Computed values

antiperovskite Sr<sub>3</sub>PbO in Pm-3m, cubic by r2SCAN => lattice parameter a 5.167 Å, calculated density 5.850 g cm⁻³, mean nearest-neighbour distance 2.798 Å, average bond length from O to its 6 closest atoms 2.584 Å [observed: a = 5.151 Å (cubic antiperovskite)]